Calculated properties

Task: estimate the MACE-MPA-0 (machine-learned potential) result for Zn17Y2 (R-3m, rhombohedral).
Answer: volume 16 Å³/atom
Measurements on it find a volume of 16.07 Å³/atom (diffraction).

Task: estimate the DFT (PBEsol) result for Au5Mn (Pmmn, orthorhombic) (spins ferromagnetic).
Answer: density of states within about 0.4 eV of the Fermi level 0.385 states/eV per atom, spin polarisation near the Fermi level -29.19 % and largest spin moment on one atom 3.958 μB

Task: estimate the GW (G₀W₀@PBEsol) result for CdPd (Pm-3m, cubic) (remark: doubtful).
Answer: mean Fermi velocity 8.793 10⁵ m/s

Q: What does DFT (PBEsol) give for V3Ti2N5 (P-6m2, hexagonal)?
A: The density of states within about 0.2 eV of the Fermi level is 0.545 states/eV per atom, the spin polarisation near the Fermi level is -2.39 % and the largest spin moment on one atom is 0.061 μB.

Task: estimate the DFT (PBEsol) result for ordered Al0.2Sc0.8N (I4/m, tetragonal).
Answer: bulk modulus 218 GPa

Task: estimate the r2SCAN meta-GGA result for Zr5Te4 (I4/m, tetragonal) (-4.5% biaxial strain in the (001) plane).
Answer: volume 24 Å³/atom
In experiments on unstrained Zr5Te4 (I4/m), the volume is 24.74 Å³/atom (293 K, diffraction).

Task: estimate the DFT (PBEsol) result for VLaSrO4 (Cmcm, orthorhombic).
Answer: energy of formation -3.0 eV/atom

Q: What does PET-OMat-S (machine-learned potential) give for Cu2TlRbH4 (F-43m, cubic)?
A: The lowest optical phonon at the zone centre (negative if imaginary) is 63.18 cm⁻¹.